DD-r2SCANH with spin-orbit coupling run on Rb₂NiCl₆ in P6₃mc finished: DD-r²SCANH Eg(min. direct) − Eg(fundamental) = 0.10 eV
PBE run on TbRhSn in P-62m (remark: 4f moments left out) finished: magnetic moment = 0.0 μ_B/atom
r2SCAN+U run on Fe₃Cr₂F₁₅ in C2/c finished: highest magnetic moment on any atom = 4.08 μ_B, spontaneous magnetization = 0.00 T, FM stabilisation energy against the most favourable competing order = -78 meV per magnetic atom
r2SCAN run on MoCo₃B₂ in P6/mmm finished: mass per unit volume = 8.62 g/cm^3, decomposition energy (negative if stable) = 218 meV per atom, atomisation energy per atom = 5.44 eV atom⁻¹, density of states at the Fermi level = 0.68 per eV per atom
r2SCAN run on MnRuOsSb in F-43m finished: magnetic moment = 0.0 μ_B/atom
r2SCAN run on EuBO3 in P212121 finished: atomic volume = 11 Å³/atom [measured: EuBO3 (P-1): volume 11.64 Å³/atom (diffraction)]
r2SCAN run on Ca₂Rh₉B₆ in P6/mmm finished: mass per unit volume = 7.74 g/cm^3, decomposition energy (negative if stable) = 2 meV per atom, atomisation energy per atom = 5.90 eV atom⁻¹, density of states at the Fermi level = 0.22 per eV per atom
PBE run on V₅Ga₄ in P6₃/mcm finished: formation enthalpy = -0.2 eV atom⁻¹
PBEsol run on Co₃Ni in P6₃/mmc finished: magnetic moment = 1.4 μ_B/atom
r2SCAN run on CuTiSnS₄ in Imma finished: mass per unit volume = 4.35 g/cm^3, decomposition energy (negative if stable) = 21 meV per atom, atomisation energy per atom = 4.27 eV atom⁻¹
r2SCAN+rVV10 run on EuBeF₄ in I4₁/a finished: atomic volume = 12 Å³/atom
PBE run on Ba₂CaSeO₆ in Fm-3m finished: atomic volume = 14 Å³/atom